Computed values

* Sn4SSeTe2 [Pm]: HSE03 calculated energy gap 0.89 eV
* CuAu-ordered GaAlN2: HSE06@PBE calculated energy gap 3.95 eV
* GeSi5N8 [F-43m]: HSE06@PBE calculated energy gap 4.82 eV
* TiZrO4 [Pmmm]: GLLB-SC calculated energy gap 3.89 eV [lab value: TiZrO4 (alloy, Pbcn): band gap = 3.65 eV (diffuse reflectance at room temperature)]